DFT results

LiNaO<sub>4</sub>W<sub>2</sub> in C2/m, No. 12, +4.5% strain applied along the [010] axis | PBEsol | density of states within about 0.2 eV of the Fermi energy 0.165 states/eV per atom | longitudinal stress in uniaxial tension (+) or compression (−) 14.09 GPa
CMoV in P3m1, No. 156, biaxially strained by -0.5% in the (11-20) plane | SevenNet-l3i5 (machine-learned potential) | strain-induced change in total energy 0.614 meV per atom | mean biaxial stress (tension positive) -1.659 GPa
Si<sub>4</sub>TiVZr<sub>2</sub> in Pmm2, No. 25, at 3 GPa | PBEsol | mean atomic volume 15.5 Å³ per atom
Hg5Zn3SSe7 in R3m | PET-OMat-S (machine-learned potential) | lowest ω<sub>opt</sub>(Γ) (< 0 if imaginary) 15.82 cm^-1
Hg<sub>6</sub>S<sub>2</sub>Se<sub>3</sub>Te in P3m1, No. 156 | PET-OMAD-S+D3(BJ) (machine-learned potential) | heat of formation -0.13 eV per atom
orthorhombic MgN<sub>2</sub>Si in Pna2<sub>1</sub>, No. 33, biaxially strained by +1% in the (010) plane | PBEsol | a 5.329 Å | cell length b 6.417 Å | unit-cell parameter c 5.044 Å | crystal density 3.096 g/cc | nearest-neighbor distance averaged over all atoms 1.832 Å | shortest Mg–neighbor distance in the first coordination shell 2.078 Å [measured: MgN2Si (Pna21): a = 5.272, b = 6.473, c = 4.986 Å (300 K, time-of-flight neutron powder diffraction, on the paper's own axes); unstrained MgN2Si (Pna21): density = 3.12 g/cm³ (X-ray density, X-ray powder diffraction)]
KSScTe in R3m, No. 160 | HSE06 | computed direct band gap 2.289 eV
SnSSe in Cm, -2% uniaxial strain along [010] | HSE06@PBE | computed direct band gap 1.406 eV
Ca<sub>2</sub>Se<sub>3</sub>Si<sub>2</sub>Te<sub>3</sub> in Cm, No. 8 | PBEsol | crystal density 4.736 g/cc | nearest-neighbor distance averaged over all atoms 2.593 Å | a 17.71 Å | cell length b 4.059 Å | unit-cell parameter c 7.684 Å | conventional-cell β 106.3 degrees
Br<sub>2</sub>CdHgI<sub>2</sub> in P-4m2, No. 115, biaxially strained by +1.5% in the (001) plane | PBE+D3(BJ) | a 4.380 Å | unit-cell parameter c 11.52 Å | crystal density 5.460 g/cc | nearest-neighbor distance averaged over all atoms 2.747 Å | shortest Cd–neighbor distance in the first coordination shell 2.812 Å | distance from Cd to its farthest first-shell neighbor 2.812 Å
Al<sub>3</sub>N<sub>7</sub>Sc<sub>4</sub> in R-3m, No. 166, (0001) biaxial strain, ε<sub>∥</sub> = +2%, ε<sub>⊥</sub> = 0 | PBEsol | reciprocal of the direction-averaged inverse hole effective mass 0.436 m₀ | strain-induced change in total energy 13.59 meV per atom | mean biaxial stress (tension positive) 10.76 GPa
AgCs<sub>2</sub>I<sub>6</sub>Y in Fm-3m, No. 225 | PBEsol (remark: doubtful) | VRH Poisson's ratio 0.330 | longitudinal acoustic velocity (polycrystalline average) 2.607 km s⁻¹ | polycrystalline transverse sound velocity 1.312 km s⁻¹ | elastic Debye temperature θ<sub>D</sub> 126.1 K
O<sub>4</sub>SiTi in Cmmm, No. 65, +0.8% strain applied along the [100] axis | MACE-MPA-0 (machine-learned potential) | mean atomic volume 9.3 Å³ per atom
zinc-blende AsGa, [110]–[001] shear strain: +4.5% | r2SCAN+D3(BJ) | computed band gap 0.85 eV [measured: unstrained AsGa (sphalerite, F-43m): band gap = 1.42 eV (298 K)]
TaAg in Cmmm | SCAN | mean atomic volume 17.1 Å³ per atom
Cd<sub>2</sub>S<sub>3</sub>Zn in I-4m2, No. 119, +2% strain applied along the [100] axis | HSE06@PBE | computed band gap 2.22 eV
S<sub>3</sub>SnZn in P3m1, No. 156, initial space group P3m1 | PBE+D3(BJ) | computed direct band gap 0.934 eV
ferroelectric LiO<sub>3</sub>Ta in R3c, No. 161, +1.5% [11-20] uniaxial strain, lateral dimensions fixed | PET-MAD-S 1.6+D3(BJ) (machine-learned potential) | strain-induced change in total energy 1.649 meV per atom | longitudinal stress in uniaxial tension (+) or compression (−) 3.405 GPa
Mo<sub>2</sub>S<sub>3</sub>Te, nanosheet | HSE06@PBE | ionisation energy 5.63 eV
NiSbYb half-Heusler, biaxially strained by +2.4% in the (001) plane | PBEsol | strain-induced change in total energy 13.17 meV per atom | mean biaxial stress (tension positive) 4.138 GPa
O<sub>6</sub>SnSr<sub>2</sub>Ti in Fm-3m, No. 225 | PBEsol | total-energy difference E − E_P4/mmm -11.88 meV per atom
InN<sub>8</sub>Sc<sub>5</sub>Y<sub>2</sub> in C222, No. 21 | LDA | reciprocal of the direction-averaged inverse hole effective mass 0.355 m₀
Ca<sub>3</sub>In<sub>2</sub>Sb<sub>4</sub> in Pnnm, No. 58 | SevenNet-0 (machine-learned potential) | heat of formation -0.69 eV per atom
CsCl-type LaZn | PBEsol | c<sub>44</sub> 39.66 GPa | VRH Poisson's ratio 0.282 | longitudinal acoustic velocity (polycrystalline average) 3.621 km s⁻¹ | polycrystalline transverse sound velocity 1.994 km s⁻¹ | elastic Debye temperature θ<sub>D</sub> 225.9 K